Simulation summary

We ran r²SCAN on Cu$_{3}$BSe$_{3}$ [R3c] and found that its E$_{f}$ is -0.07 eV/atom.
We ran r2SCAN+rVV10 on KCuHgI$_{4}$ [I-4] and found that its E$_{f}$ is -0.66 eV/atom.
When Hf$_{3}$Pt$_{15}$Sn$_{2}$ [P4/mmm] is calculated with PBE, the E$_{f}$ is -0.80 eV/atom.
We ran r²SCAN on Ba4Cr3Ni5As8 [C2] and found that its E$_{f}$ is -0.75 eV/atom.
We ran PBE on Mn$_{2}$CrSi [Fm-3m] and found that its E$_{f}$ is -0.30 eV/atom.
When KIn$_{4}$ [I4/mmm] is calculated with r²SCAN, the E$_{f}$ is -0.25 eV/atom.
We ran r²SCAN on CuMnF4 [I4/mcm] and found that its E$_{f}$ is -2.37 eV/atom.
We ran r2SCAN+U on LiHgMoF$_{6}$ [P-31c] and found that its E$_{f}$ is -2.48 eV/atom.
When Ca$_{3}$Zn$_{4}$Si$_{2}$ [Cm] (non-spin-polarized) is calculated with r²SCAN, the E$_{f}$ is -0.41 eV/atom.
We ran PBE on Hf$_{3}$Ta$_{2}$Ir$_{3}$ [P6$_{3}$/mcm] and found that its E$_{f}$ is -0.73 eV/atom.
When AuPb3 (I-42m) is measured, the formation enthalpy is -6.399 kJ/mol, or -0.01658 eV/atom (298 K, drop solution calorimetry in liquid lead). We ran r²SCAN on AuPb$_{3}$ [Pm-3m] and found that its E$_{f}$ is 0.05 eV/atom.
When half-Heusler VNiSn is calculated with r²SCAN, the E$_{f}$ is -0.12 eV/atom.
When Mn2O3 (phase not stated) is measured, the formation enthalpy is -959.8 kJ/mol (298 K). When manganic oxide (Mn$_{2}$O$_{3}$) [R-3] is calculated with r2SCAN+rVV10, the E$_{f}$ is -2.12 eV/atom.
We ran r2SCAN+rVV10 on NaAgFe$_{2}$Se$_{4}$ [I-4] and found that its E$_{f}$ is -0.50 eV/atom.
As measured, GdRh2 (Fd-3m) has a formation enthalpy of -196.2 kJ/mol (powder, direct synthesis calorimetry). We ran r²SCAN on cubic Laves phase GdRh$_{2}$ and found that its E$_{f}$ is -0.74 eV/atom.
Experimentally, NiS2 (Pa-3) has a formation enthalpy of -130 kJ/mol. When nickel disulphide (NiS$_{2}$) [Pbca] is calculated with r2SCAN+rVV10, the E$_{f}$ is -0.36 eV/atom.